Computed values

LAK gives bcc Nb a second-order elastic constant C$_{44}$ of 15.90 GPa. In the lab, Nb (Im-3m) shows a C44 of 28.7 GPa (single crystal, 300 K).

rev-vdW-DF2 gives SnMgO$_{2}$ (space group P4mm) (4 GPa) an average volume per atom of 14.7 Å³/atom.

SevenNet-l3i5+D3(BJ) (machine-learned potential) gives TaNbN2 (space group Imm2) an average volume per atom of 10.7 Å³/atom.

revPBE gives In2AlGaO6 (space group R3) (-3% biaxial strain in the (0001) plane) an average volume per atom of 10.9 Å³/atom.

GFN1-xTB (tight binding) gives fluorite-type CoSi$_{2}$ (-0.75% biaxial strain parallel to (001)) (remark: without LO-TO splitting) a top zone-centre optical mode of 343 cm⁻¹.

DFT (PBEsol) predicts that Ga$_{2}$AlAs$_{3}$ (space group Imm2) has an average nearest-neighbor distance of 2.452 Å, a unit cell dimension a of 4.013 Å, a b of 12.03 Å, a c-axis length of 5.661 Å and a ⟨d⟩ from the As site to its 4 NNs of 2.455 Å.

DFT (PBEsol) gives YScGaN$_{3}$ (space group Cm) (+1.5% biaxial strain parallel to (001)) a unit cell dimension a of 14.39 Å, a b of 3.273 Å, a c-axis length of 6.347 Å, a density of 5.635 g cm⁻³, an average nearest-neighbor distance of 2.161 Å and a shortest N nearest-neighbour distance of 2.021 Å.

DFT (PBE) predicts that Al$_{3}$GaSb$_{2}$As$_{2}$ (space group Cmm2) (+2.4% biaxial strain parallel to (001)) (remark: doubtful) has an average electron effective mass of 0.13 m_e.

PBE+U gives Cs$_{4}$EuMg$_{3}$F$_{12}$ (space group R-3m) a magnetic moment per atom of 0.35 μ_B/atom.

SCAN predicts that cubic perovskite MgTiO$_{3}$ has an average electron effective mass of 0.34 m_e.

AM05 gives Y$_{2}$InGaO$_{6}$ (space group R3) an average electron effective mass of 0.35 m_e.

HSE06@PBE predicts that K3LaI6 (space group Fm-3m) (on the lattice of K3LaBr6) has a computed E$_{gap}$ of 4.08 eV.

DFT (PBE) gives Zn$_{2}$Sn$_{2}$C$_{3}$ (space group R3m) an average volume per atom of 15.1 Å³/atom.

r2SCAN meta-GGA predicts that CrNiAs (space group P-62m) (shear strain of +4.5% between the [11-20] and [1-100] directions) has a DOS near E$_{F}$ (about ±0.2 eV) of 0.262 states/eV per atom, an electron spin polarization in an energy window around E$_{F}$ of 6.67 % and a largest local spin magnetic moment μ$_{spin}$ of 3.358 μ_B. In experiments on unstrained CrNiAs (P-62m), the ordered moment is 1.25 μB (powder, for Cr, neutron diffraction).

PET-OMAD-S (machine-learned potential) predicts that WSn3S8 (space group R-3m) (-2.4% biaxial strain in the (0001) plane) has an average volume per atom of 22.2 Å³/atom.

DFT (PBEsol) predicts that CoZnO$_{2}$ (space group P3m1) has a magnetic moment per atom of 0.72 μ_B/atom.

optB88-vdW predicts that ordered CuI$_{0.25}$Cl$_{0.75}$ (space group P-43m) has a direction-averaged hole mass m$_{h}$ (harmonic mean) of 0.678 m_e.

r2SCAN meta-GGA gives L12 PtCu$_{3}$ an average volume per atom of 12.6 Å³/atom.

rVV10 predicts that Ge$_{2}$SbInTe$_{5}$ (space group P3m1) (+2.4% biaxial strain parallel to (0001)) has a DOS near E$_{F}$ (about ±0.4 eV) of 0.287 states/eV per atom, an energy relative to the unstrained structure of 6.398 meV atom⁻¹ and a mean in-plane stress σ$_{∥}$ (positive = tensile) of 1.371 GPa.

DFT-LDA gives Cd$_{3}$HgZnSe$_{5}$ (space group Cc) (remark: doubtful: it includes the strain energy of another functional's geometry) a heat of formation of -0.46 eV per atom.

PET-MAD-S 1.6 (machine-learned potential) gives a freestanding sheet of ordered Hf$_{0.5}$Zr$_{0.5}$O$_{2}$ (uniaxial strain ε$_{yy}$ = +1%, y in-plane and ⊥ shortest lattice vector) (remark: without LO-TO splitting) a top zone-centre optical mode of 650 cm⁻¹.

PET-OMat-S (machine-learned potential) gives Al$_{4}$P$_{2}$AsSb (space group Pmm2) a heat of formation of -0.43 eV per atom.

DFT (PBEsol) gives PbAl$_{2}$SnO$_{6}$ (space group Fm-3m) a DOS near E$_{F}$ (about ±0.2 eV) of 0.462 states/eV per atom.

vdW-DF-cx predicts that Cu$_{2}$AsF (space group P-4m2) has an average volume per atom of 15.0 Å³/atom.

DFT (PBE) predicts that InVO$_{3}$ (space group Pnma) (cell parameters taken from InCrO$_{3}$) has a computed E$_{gap}$ of 0.00 eV.

DFT (PBE) predicts that CuPt-type GaAs$_{0.5}$Sb$_{0.5}$ (remark: without LO-TO splitting) has a top zone-centre optical mode of 242 cm⁻¹.

DFT (PBEsol) predicts that CoNi3Ge2Si2 (space group Pmm2) has an average volume per atom of 11.9 Å³/atom.

DFT (PBEsol) predicts that In$_{2}$Al$_{2}$S$_{3}$Se (space group Pm) (-0.75% biaxial strain parallel to (010)) has an average volume per atom of 21.9 Å³/atom.

DFT-LDA predicts that In$_{2}$AlSb$_{3}$ (space group P3m1) (under uniaxial strain of -2% in the [11-20] direction) has an average volume per atom of 31.2 Å³/atom.

DFT (PBEsol) gives Ba$_{2}$TiPbO$_{6}$ (space group Amm2) an average volume per atom of 14.4 Å³/atom.

DFT-LDA predicts that PdFeTe$_{2}$Se$_{2}$ (space group P2/m) has a DOS near E$_{F}$ (about ±0.2 eV) of 0.723 states/eV per atom, an electron spin polarization in an energy window around E$_{F}$ of -49.56 % and a largest local spin magnetic moment μ$_{spin}$ of 1.073 μ_B.

CHGNet 0.3.0 (machine-learned potential) gives α-PbO2-type MgF$_{2}$ an average volume per atom of 11.2 Å³/atom. Measurements on MgF2 (P42/mnm) find a volume of 10.87 Å³/atom (diffraction).